DFT results

r2SCAN+D3(BJ)-ATM run on orthorhombic Mg₂Zn₅Te₇ [Imm2], neutral missing Mg atom, calculated in a cell of 28 atoms finished: calculated largest gap near E_F = 1.823 eV, calculated energy gap between occupied and unoccupied states = 0.000 eV
HSE06 run on triclinic InGa₆P₇ [P1], Si substituting for P (site 4 of 4), 1/21 substitution finished: calculated largest gap near E_F = 2.046 eV, calculated energy gap between occupied and unoccupied states = 0.000 eV
RS-DDH run on cubic perovskite potassium metatantalate, W substituting for K, 1/8 substitution (remark: doubtful: the moment doesn't fit the electron count, so bands are partly filled on this k-mesh) finished: calculated largest gap near E_F = 2.310 eV, calculated energy gap between occupied and unoccupied states = 0.000 eV, total magnetization of the cell = 3.75 μB, highest spin moment of any atom = 2.984 μB; vs experiment: undoped KTaO3 (perovskite, Pm-3m): band gap 3.5 eV (approximate)
evGW0@r2SCAN run on orthorhombic Ga₆P₄SbAs [C222] finished: calculated largest gap near E_F = 1.517 eV, calculated energy gap between occupied and unoccupied states = 1.517 eV
DD-r2SCANH run on rhombohedral Mg₂ZnWO₆ [R3] finished: calculated largest gap near E_F = 5.521 eV, calculated energy gap between occupied and unoccupied states = 5.521 eV
HISS run on Ca4Al6O13 [I-43m] finished: calculated largest gap near E_F = 6.401 eV, calculated energy gap between occupied and unoccupied states = 6.401 eV
PBE0 run on In3TiGa5Sb9 [Cc], far pair finished: calculated largest gap near E_F = 1.633 eV, calculated energy gap between occupied and unoccupied states = 1.633 eV, total magnetization of the cell = 2 μB, highest spin moment of any atom = 0.976 μB
OFR2 run on orthorhombic ordered PbS₀.₁₂₅Se₀.₈₇₅ [Pmmm] finished: calculated largest gap near E_F = 0.506 eV, calculated energy gap between occupied and unoccupied states = 0.506 eV
DD-r2SCANH run on Al3BP2As2 [R3m] finished: calculated largest gap near E_F = 1.575 eV, calculated energy gap between occupied and unoccupied states = 1.575 eV
revPBE0 run on monoclinic HgZn₂Te₃ [Cm], neutral missing Te atom (site 4 of 6), calculated in a cell of 36 atoms finished: calculated largest gap near E_F = 2.455 eV, calculated energy gap between occupied and unoccupied states = 2.455 eV
B3LYP run on Cs2TeO2F4 [C2/m] finished: calculated largest gap near E_F = 5.333 eV, calculated energy gap between occupied and unoccupied states = 5.333 eV
DD-RSH-CAM+SOC run on monoclinic K₂P₂O₅F₂ [C2/c], Cs substituting for K, 1/8 substitution finished: calculated largest gap near E_F = 10.63 eV, calculated energy gap between occupied and unoccupied states = 10.63 eV
r2SCAN+rVV10 run on Y2Sc4InN7 [C2/m] finished: calculated largest gap near E_F = 0.887 eV, calculated energy gap between occupied and unoccupied states = 0.887 eV
DSH run on AgI [P63mc] finished: calculated largest gap near E_F = 3.323 eV, calculated energy gap between occupied and unoccupied states = 3.323 eV; vs experiment: AgI (phase not stated): band gap 2.8 eV (direct)
HISS run on monoclinic ordered Hg₀.₃₇₅Zn₀.₆₂₅Te [Cm], neutral missing Te atom (site 3 of 6), calculated in a cell of 32 atoms finished: calculated largest gap near E_F = 1.647 eV, calculated energy gap between occupied and unoccupied states = 1.647 eV
HSE06 run on trigonal GaAl₂As₃ [P3m1], Ge substituting for As (next to 1 Al and 3 Ga), 1/12 substitution finished: calculated largest gap near E_F = 1.489 eV, calculated energy gap between occupied and unoccupied states = 0.000 eV
r²SCAN run on rhombohedral BeCdZn₂S₄ [R3m], Sb substituting for S (next to 1 Be and 3 Zn), 1/16 substitution (remark: doubtful: the moment doesn't fit the electron count, so bands are partly filled on this k-mesh) finished: calculated largest gap near E_F = 1.024 eV, calculated energy gap between occupied and unoccupied states = 0.000 eV
HSE06 run on trigonal HgZn₅Se₃Te₃ [P3m1], P substituting for Se (site 2 of 3), 1/12 substitution finished: calculated largest gap near E_F = 1.327 eV, calculated energy gap between occupied and unoccupied states = 0.000 eV
HSE06 run on ilmenite cadmium metastannate, Sb substituting for Cd, 1/8 substitution finished: calculated largest gap near E_F = 1.953 eV, calculated energy gap between occupied and unoccupied states = 0.000 eV; vs experiment: undoped CdSnO3 (ilmenite, R-3): band gap 3.07 eV
HSE06 run on 6H-ZnS [P63mc], Ge substituting for S (site 1 of 3), 1 in 24 (remark: doubtful) finished: calculated largest gap near E_F = 1.143 eV, total magnetization of the cell = 0.500 μB, highest spin moment of any atom = 0.153 μB; vs experiment: undoped ZnS (6H, P63mc): band gap 3.84 eV
HSE06 run on tetragonal Sr₃Mn₂O₇ [I4/mmm] (remark: not the ground state) finished: calculated largest gap near E_F = 0.846 eV, calculated energy gap between occupied and unoccupied states = 0.846 eV, highest spin moment of any atom = 2.668 μB
PBEsol0 run on ZrPtSe4 [C2/m] finished: calculated largest gap near E_F = 1.565 eV, calculated energy gap between occupied and unoccupied states = 1.565 eV
r²SCAN run on orthorhombic disilicon dinitride oxide [Cmc2₁], Ir substituting for Si, 1/24 substitution (remark: doubtful: the cell isn't fully relaxed) finished: calculated largest gap near E_F = 2.185 eV, calculated energy gap between occupied and unoccupied states = 1.086 eV
PBEsol run on ZrVF6 [I4/mmm], neutral V vacancy, 32-atom cell (remark: doubtful: the moment doesn't fit the electron count, so bands are partly filled on this k-mesh) finished: calculated largest gap near E_F = 2.389 eV, calculated energy gap between occupied and unoccupied states = 0.000 eV
HSE06 run on In₂GaTeSe₂, free-standing 2D crystal finished: calculated largest gap near E_F = 2.188 eV, calculated energy gap between occupied and unoccupied states = 2.188 eV
HSE06 run on monoclinic In₃AlP₃Sb [Pm], As substituting for Sb, 1/4 substitution finished: calculated largest gap near E_F = 0.852 eV, calculated energy gap between occupied and unoccupied states = 0.852 eV
PBEsol run on chalcostibite CuSbS2 [Pnma], In substituting for Cu, 1 in 8 finished: calculated largest gap near E_F = 0.208 eV, calculated energy gap between occupied and unoccupied states = 0.000 eV; vs experiment: CuSbS2 (Pnma): band gap 1.5 eV (direct, p-type)
RS-DDH run on trigonal FrAg₃S₂ [P3̄m1] finished: calculated largest gap near E_F = 3.585 eV, calculated energy gap between occupied and unoccupied states = 3.585 eV
HSE06 run on Mg2PN3 [Cmc21], Au substituting for P, 1 in 6 finished: calculated largest gap near E_F = 2.743 eV, calculated energy gap between occupied and unoccupied states = 1.084 eV, total magnetization of the cell = 2 μB, highest spin moment of any atom = 0.455 μB; vs experiment: undoped Mg2PN3 (Cmc21): band gap 5.0 eV (powder, diffuse reflectance)
HSE06 run on tetragonal Al₆As₅Sb [P4̄m2], Ge substituting for As (site 3 of 3), 1/20 substitution finished: calculated largest gap near E_F = 1.601 eV, calculated energy gap between occupied and unoccupied states = 0.000 eV
LDA run on rhombohedral ordered In₀.₂Ga₀.₈P [R3m] finished: calculated largest gap near E_F = 1.041 eV, calculated energy gap between occupied and unoccupied states = 1.041 eV
LDA run on tetragonal LaAgOSe [P4/nmm], neutral missing Ag atom, calculated in a cell of 32 atoms finished: calculated largest gap near E_F = 1.247 eV, calculated energy gap between occupied and unoccupied states = 0.000 eV